Q: What does r2SCAN give for Zr2TiN4 (Pbam)?
A: The cell volume per atom is 11.3 Å³/atom.

Task: estimate the r²SCAN+rVV10 result for AgAsSe3 (Pca2_1).
Answer: enthalpy of formation -0.05 eV atom⁻¹

Task: estimate the r²SCAN+rVV10 result for Fr6Te2S (P-62m).
Answer: magnetic moment per atom 0.00 μB per atom

Q: What does PBEsol give for Ti5Fe2C5Sb (P4/mmm)?
A: The density is 6.30 g/cm^3, the E_compound − E_competing phases is 61 meV atom⁻¹ and the density of states at the Fermi level is 0.38 per eV per atom.

Q: What does r²SCAN+rVV10 give for the (110) InSn2Sb surface (Pmmn)?
A: The WF is 4.30 eV.

Q: What does r²SCAN+rVV10 give for NaSr2CdSnBi (P3m1)?
A: The density is 5.76 g/cm^3, the E_compound − E_competing phases is 64 meV atom⁻¹ and the cohesive energy is 2.78 eV atom⁻¹.

Task: estimate the HSE06 result for orthorhombic Bi2Se3 (Pnma).
Answer: computed band-gap energy 1.53 eV
In the lab, Bi2Se3 (trigonal layered, R-3m) shows a band gap of 0.2 eV (optical measurement).

Q: What does PBEsol give for Zr4TaWTc4C5 (Pma2)?
A: The cell volume per atom is 13.1 Å³/atom.

Task: estimate the r²SCAN+U result for the (31-2) LiCr2Re2F15 surface (C2/c).
Answer: specific surface energy 0.58 J/m2

Task: estimate the r2SCAN result for RbF (Cmcm).
Answer: shear modulus 12 GPa and Young's modulus of elasticity 32 GPa
When RbF (NaCl structure, Fm-3m) is measured, the Young's modulus is 33.35 GPa (polycrystal, 298 K, Voigt-Reuss-Hill average of single-crystal constants, from single-crystal elastic constants). When RbF (rock salt, Fm-3m) is measured, the shear modulus is 12.84 GPa (295 K, Hill average of single-crystal constants, ultrasonic pulse).

Task: estimate the r²SCAN+rVV10 result for NiAuTe (Cc).
Answer: enthalpy of formation -0.10 eV atom⁻¹

Q: What does r2SCAN give for Nb4Mn3Be6 (R-3m)?
A: The maximum local magnetic moment is 3.24 μB, the saturation magnetisation μ_0M_s is 0.00 T, the spin polarization ratio at the Fermi energy (absolute value) is 0.00 % and the FM stabilisation energy against the most favourable competing order is -81.6 meV per magnetic atom.

Task: estimate the r2SCAN result for Mn4N3 (Cmmm).
Answer: enthalpy of formation -0.56 eV atom⁻¹

Q: What does GW (G0W0@r²SCAN) give for V2O5 (Fdd2)?
A: The computed band-gap energy is 4.64 eV.
Measurements on V2O5 (Pmmn) find an optical gap of 2.31 eV (powder, diffuse reflectance).

Q: What does r2SCAN give for Ba4Mn2TaSbO11F (Cmc21)?
A: The cell volume per atom is 14.3 Å³/atom.

Task: estimate the r²SCAN+rVV10 result for BiNb2O7 (P1).
Answer: enthalpy of formation -2.31 eV atom⁻¹

Task: estimate the r2SCAN result for V2Mn2C3 (R-3m).
Answer: cell volume per atom 9.4 Å³/atom

Task: estimate the HSE06 result for CrTaO4F3 (Cc).
Answer: computed direct band gap 4.01 eV

Task: estimate the HSE06 result for h-MnInO3 (P6_3cm).
Answer: computed direct band gap 2.49 eV

Q: What does r²SCAN+rVV10 give for MgSc2TaS6 (F222)?
A: The density is 3.99 g/cm^3, the E_compound − E_competing phases is 72 meV atom⁻¹, the cohesive energy is 5.45 eV atom⁻¹ and the density of states at the Fermi level is 0.15 per eV per atom.

Task: estimate the r²SCAN+rVV10 result for Ga2GeTe4 (P2_12_12_1).
Answer: magnetic moment per atom 0.00 μB per atom

Task: estimate the r²SCAN+rVV10 result for CaGeTe2 (Pm).
Answer: bulk modulus B 35 GPa

Task: estimate the r2SCAN result for MnPdPt (P4/mmm).
Answer: shear modulus 74 GPa and Young's modulus of elasticity 195 GPa

Task: estimate the r2SCAN result for MgAl2SiN4 (Pc).
Answer: density 3.22 g/cm^3, E_compound − E_competing phases 27 meV atom⁻¹ and cohesive energy 5.57 eV atom⁻¹

Q: What does r²SCAN+rVV10 give for the (100) ScZr2NbFe8 surface (P-4m2)?
A: The specific surface energy is 2.73 J/m2.

Q: What does r2SCAN give for Y2Mn4GaGe3 (Amm2)?
A: The shear modulus is 53 GPa and the Young's modulus of elasticity is 131 GPa.

Q: What does r2SCAN give for Ru3H (P-3m1)?
A: The shear modulus is 210 GPa and the Young's modulus of elasticity is 518 GPa.

Q: What does r²SCAN+rVV10 give for IrZn2Sb (C2/m)?
A: The cell volume per atom is 17.1 Å³/atom.

Q: What does r2SCAN give for cotunnite-type ZrO2?
A: The enthalpy of formation is -3.65 eV atom⁻¹.
Measurements on ZrO2 (monoclinic, P21/c) find a formation enthalpy of -1100.6 kJ/mol (298 K).

Q: What does r2SCAN give for Y2Mn3S3Cl6 (R-3c)?
A: The computed direct band gap is 2.00 eV.

Task: estimate the r2SCAN result for Zr18Nb5Mo3Co2 (P-6m2).
Answer: enthalpy of formation -0.06 eV atom⁻¹

Q: What does HSE06 give for K3DyF6 (P6_3/mmc) (remark: 4f levels left out)?
A: The computed direct band gap is 6.19 eV and the computed band gap including spin-orbit coupling is 6.19 eV.